Simulation summary

Q: What does DFT (r2SCAN) give for ZrIr2Zn (P4/mmm) (-1.5% biaxial strain in the (110) plane)?
A: The atomic volume is 15 Å3/atom.

Task: estimate the PET-MAD-S 1.6 (machine-learned potential) result for tetragonal Ti₂Ru₃PtAl₂ (#119).
Answer: atomic volume 14 Å3/atom

Task: estimate the DFT (PBEsol) result for monoclinic Cd₄SSe₃ (#6).
Answer: atomic volume 27 Å3/atom

In the lab, CuGaO2 (R-3m) shows a volume of 11.32 Å³/atom (diffraction).
Task: estimate the r2SCAN+D3(BJ)-ATM result for delafossite CuGaO2 (R-3m).
Answer: atomic volume 11 Å3/atom

Q: What does PET-MAD-S 1.6 (machine-learned potential) give for tetragonal MgZn₂WN₄ (#121)?
A: The atomic volume is 12 Å3/atom.

Experimentally, ZnIn2Se4 (I-4) has a volume of 26.60 Å³/atom (diffraction).
Task: estimate the hybrid DFT (HSE06) result for tetragonal ZnIn₂Se₄ (zinc indium selenide) (#111).
Answer: atomic volume 28 Å3/atom

Task: estimate the hybrid DFT (HSE06) result for monoclinic MgPb₃Sn₂Te₆ (#12) (pressure: 4 GPa).
Answer: atomic volume 30 Å3/atom

Task: estimate the DFT (r2SCAN) result for Sr3CuAg2As3 (R32).
Answer: atomic volume 24 Å3/atom

Q: What does DFT (PBEsol) give for rhombohedral YGaH₆ (#166) ((0001) biaxial strain, ε = -1%)?
A: The atomic volume is 8 Å3/atom.

Experiment gives VB2 (P6/mmm) a volume of 7.93 Å³/atom (295 K, diffraction).
Task: estimate the HISS+SOC result for AlB2-type vanadium diboride.
Answer: atomic volume 7 Å3/atom

Experimentally, FeCN2 (P63/mmc) has a volume of 10.87 Å³/atom (293 K, diffraction).
Q: What does r2SCAN+rVV10 give for rhombohedral FeCN₂ (iron(II) carbodiimide) (#166)?
A: The atomic volume is 10 Å3/atom.

Q: What does r2SCAN+SOC give for trigonal Ta₄W₂Ti₃ (#164)?
A: The atomic volume is 17 Å3/atom.

Q: What does r2SCAN+SOC give for monoclinic VTaGe₄ (#12) (pressure: 10 GPa)?
A: The atomic volume is 14 Å3/atom.

Q: What does hybrid DFT (HSE06) give for cubic Ca₄Pt (#221)?
A: The atomic volume is 37 Å3/atom.

Task: estimate the r2SCAN+rVV10 result for rhombohedral Ga₂Al₃P₃As₂ (#160) ((0001) biaxial strain, ε = -0.5%).
Answer: atomic volume 21 Å3/atom

Q: What does r2SCAN+rVV10 give for rhombohedral NbTiCN (#160)?
A: The atomic volume is 10 Å3/atom.

Q: What does DFT (PBEsol) give for rhombohedral KMg₄Sb₃ (#166) ((0001) biaxial strain, ε = +1%)?
A: The atomic volume is 30 Å3/atom.

Task: estimate the DFT (r2SCAN) result for ThCr2Si2-type GdIr₂Si₂ ((001) biaxial strain, ε = -1%).
Answer: atomic volume 16 Å3/atom

Q: What does SevenNet-0+D3(BJ) (machine-learned potential) give for Ga4PAsSb2 (Pmm2)?
A: The atomic volume is 25 Å3/atom.

Task: estimate the DFT (PBEsol) result for cubic Cd₂ScZn (#216).
Answer: atomic volume 19 Å3/atom

Q: What does DFT (r2SCAN) give for orthorhombic Al₄P₃Sb (#38) (uniaxial strain ε = -3.6% along [100])?
A: The atomic volume is 22 Å3/atom.

Task: estimate the r2SCAN+D3(BJ)-ATM result for orthorhombic InAl₃PAs₃ (#25).
Answer: atomic volume 23 Å3/atom

Q: What does DFT (r2SCAN) give for hexagonal Zr₄AuSnC₂ (#187)?
A: The atomic volume is 18 Å3/atom.

Q: What does DFT (PBEsol) give for HfZrSbP (R3m)?
A: The atomic volume is 20 Å3/atom.